Computed values

DFT-PBE run on Mo2Cr in P-3m1 (remark: doubtful) finished: Fermi velocity averaged over the Fermi surface = 4.854 10⁵ m/s
DFT (LDA) run on SnCdS2 in P4mm, at 1 GPa finished: Fermi velocity averaged over the Fermi surface = 4.614 10⁵ m/s
DFT-PBEsol run on InAlNSb in R3m, rhombohedral, under 4 GPa pressure (remark: doubtful) finished: Fermi velocity averaged over the Fermi surface = 5.185 10⁵ m/s
PBE+D3 run on InAlAsN in Pmm2, +0.75% biaxial strain in the (001) plane finished: Fermi velocity averaged over the Fermi surface = 7.400 10⁵ m/s
DFT (LDA) run on L10 FePt in P4/mmm, +0.5% biaxial strain in the (001) plane finished: Fermi velocity averaged over the Fermi surface = 4.380 10⁵ m/s, spin polarization P close to the Fermi level = -15.29 %, maximum atom-resolved spin moment = 2.676 Bohr magnetons, energy difference ΔE with respect to the unstrained lattice = 0.720 meV atom⁻¹, ⟨σ_∥⟩ (tension positive) = 1.878 GPa; vs experiment: FePt (P4/mmm): ordered moment 2.8 μB (for Fe, by neutron diffraction, on a bulk sample)
DFT-PBEsol run on SbBP2 in P3m1, trigonal, with the lattice vectors of AlBP2 (remark: doubtful) finished: Fermi velocity averaged over the Fermi surface = 5.753 10⁵ m/s
r2SCAN+rVV10 run on WRuAgAl in F-43m, cubic finished: Fermi velocity averaged over the Fermi surface = 3.056 10⁵ m/s
DFT-PBE run on TaNbAsP in Imm2, orthorhombic, (001) in-plane biaxial strain of -0.75% finished: Fermi velocity averaged over the Fermi surface = 3.272 10⁵ m/s, energy difference ΔE with respect to the unstrained lattice = 2.129 meV atom⁻¹, ⟨σ_∥⟩ (tension positive) = -2.571 GPa
DFT-PBEsol run on chromium mononitride in Fm-3m, cubic, with the lattice vectors of NbN finished: Fermi velocity averaged over the Fermi surface = 2.177 10⁵ m/s, spin polarization P close to the Fermi level = 79.25 %, maximum atom-resolved spin moment = 2.802 Bohr magnetons; vs experiment: unstrained CrN (orthorhombic, Pnma): ordered moment 2.4 μB (for Cr)
optB88-vdW run on NiAl2 in P-3m1, -2.4% uniaxial strain along [0001], other dimensions held (remark: doubtful) finished: Fermi velocity averaged over the Fermi surface = 6.019 10⁵ m/s
PBE+U run on CaCuOS in Pmmm, orthorhombic finished: Fermi velocity averaged over the Fermi surface = 5.534 10⁵ m/s
DFT-PBE run on TiIn in Pm-3m, cubic, with the lattice vectors of HfIn (remark: doubtful) finished: Fermi velocity averaged over the Fermi surface = 2.477 10⁵ m/s
PBE+U+D3(BJ) run on AuAlO2 in P3m1, trigonal finished: Fermi velocity averaged over the Fermi surface = 1.463 10⁵ m/s
PBE+SOC run on L12 ScIn3 (remark: doubtful) finished: Fermi velocity averaged over the Fermi surface = 5.621 10⁵ m/s
DFT (LDA) run on Hg3Bi in Fm-3m, cubic finished: Fermi velocity averaged over the Fermi surface = 8.350 10⁵ m/s, elastic stiffness constant C11 = 53.78 GPa, elastic stiffness constant C12 = 67.00 GPa, elastic stiffness constant C44 = -12.98 GPa
DFT (r2SCAN) run on silver indium oxide in P4/mmm, tetragonal finished: Fermi velocity averaged over the Fermi surface = 2.284 10⁵ m/s